With DFT-PBE, we obtain for Ti-site vanadium in MAX-phase Ti2CGe (sublattice concentration 1/16) a lattice parameter along the a axis of 3.080 angstrom, a unit-cell edge length c of 12.99 angstrom, an average of the 3 shortest interatomic distances from the doping site of 2.070 angstrom and a relative change in volume per atom of -0.837 %.

With DFT-PBEsol, we obtain for a two-dimensional (2D) nanosheet of ordered AlTe0.5Se0.5 a lattice parameter along the a axis of 3.893 angstrom, a unit-cell parameter b of 6.740 angstrom, an average nearest-neighbor distance ⟨dNN⟩ of 2.550 angstrom, a distance between the outermost atomic planes of 5.032 angstrom and an Al–neighbour distance averaged over the 4 closest atoms of 2.566 angstrom.

Calculations on Ge(Sn) in ordered MgSn0.5Si0.5N2 (space group I-4, tetragonal) (sublattice concentration 1/4) with DFT-PBEsol yield a lattice parameter along the a axis of 4.700 angstrom, a unit-cell edge length c of 8.642 angstrom, an average of the 4 shortest interatomic distances from the doping site of 1.883 angstrom and a relative change in volume per atom of -2.209 %.

With DFT-PBEsol, we obtain for ordered Si0.5Ge0.5 (space group Cm, monoclinic) (biaxially strained by -1% in the (10-10) plane ({211} in cubic notation)) a lattice parameter along the a axis of 6.823 angstrom, a unit-cell parameter b of 3.892 angstrom and a unit-cell edge length c of 9.521 angstrom.

With DFT-PBE, we obtain for Sr(La) in ordered LaGa0.5Al0.5O3 (space group R-3, rhombohedral) (sublattice concentration 1/6) a lattice parameter along the a axis of 5.510 angstrom, a unit-cell edge length c of 13.32 angstrom, an average of the 3 shortest interatomic distances from the doping site of 2.545 angstrom and a relative change in volume per atom of 0.106 %.

With DFT-PBE, we obtain for In substituting for Mo (site 3 of 3) in TiMo3N2 (space group Imm2) (16.7% In) a lattice parameter along the a axis of 4.206 angstrom, a unit-cell parameter b of 4.440 angstrom, a unit-cell edge length c of 8.112 angstrom, an average of the 3 shortest interatomic distances from the doping site of 2.343 angstrom and a relative change in volume per atom of 4.928 %.

With PBE+D3(BJ), we obtain for InSbSe3 (space group R3m, rhombohedral) a lattice parameter along the a axis of 4.006 angstrom, a unit-cell edge length c of 27.59 angstrom, a volumetric mass density of 6.152 g/cm3, an average nearest-neighbor distance ⟨dNN⟩ of 2.764 angstrom and a mean layer spacing of 9.197 angstrom. In the lab, InSbSe3 (α, orthorhombic) shows a density of 6.07 g/cm³.

Calculations on Cd substituting for Cu in CaCuP (space group P63/mmc) (25% Cd) with DFT-r2SCAN yield a lattice parameter along the a axis of 4.061 angstrom, a unit-cell edge length c of 8.275 angstrom, an average of the 3 shortest interatomic distances from the doping site of 2.504 angstrom and a relative change in volume per atom of 7.183 %.

With DFT-PBEsol, we obtain for Co2NiSi6 (space group P-3m1, trigonal) a lattice parameter along the a axis of 3.782 angstrom, a unit-cell edge length c of 9.212 angstrom, a volumetric mass density of 5.021 g/cm3, an average nearest-neighbor distance ⟨dNN⟩ of 2.289 angstrom and a shortest interatomic distance of 2.269 angstrom.

Calculations on LaYO3 (space group P3m1) with DFT-r2SCAN yield a lattice parameter along the a axis of 3.801 angstrom and a unit-cell edge length c of 5.990 angstrom.

With DFT-PBE, we obtain for pyrite-type FeTe2 (space group Pa-3) a lattice parameter along the a axis of 6.266 angstrom, a volumetric mass density of 8.396 g/cm3, an average nearest-neighbor distance ⟨dNN⟩ of 2.587 angstrom and a Te–neighbour distance averaged over the 4 closest atoms of 2.654 angstrom. Experiment gives FeTe2 (Pa-3) a = 6.294 Å. Experiment gives FeTe2 (frohbergite, Pnnm) a density of 8.094 g/cm³ (X-ray).

With DFT (LDA), we obtain for beta-CoAl a lattice parameter along the a axis of 2.794 angstrom, a volumetric mass density of 6.540 g/cm3, an average nearest-neighbor distance ⟨dNN⟩ of 2.420 angstrom and a shortest interatomic distance of 2.420 angstrom. Measurements on it find a = 2.857 Å (CsCl type) and a density of 6.04 g/cm³.

Calculations on RuCoAl2 (space group Fm-3m) with DFT-PBEsol yield a lattice parameter along the a axis of 5.812 angstrom.

Calculations on N(S) (next to 1 Zr) in ordered PbZr0.5Ti0.5O2S (space group I4mm, tetragonal) (sublattice concentration 1/6) with DFT (LDA) yield a lattice parameter along the a axis of 5.502 angstrom, a unit-cell edge length c of 10.48 angstrom, a mean separation between the doped site and its nearest neighbour (NN) of 2.036 angstrom and a relative change in volume per atom of -5.465 %.

With DFT-PBEsol, we obtain for LiAlO2 (space group P4_12_12, tetragonal) a lattice parameter along the a axis of 5.171 angstrom and a unit-cell edge length c of 6.258 angstrom. Experiment gives LiAlO2 (P41212) a = 5.17, c = 6.295 Å (diffraction).

Calculations on Cu2InGaO4 (space group P-3m1) with DFT-PBEsol yield a lattice parameter along the a axis of 3.128 angstrom, a unit-cell edge length c of 11.52 angstrom, a volumetric mass density of 6.389 g/cm3, an average nearest-neighbor distance ⟨dNN⟩ of 1.896 angstrom and a shortest interatomic distance of 1.831 angstrom.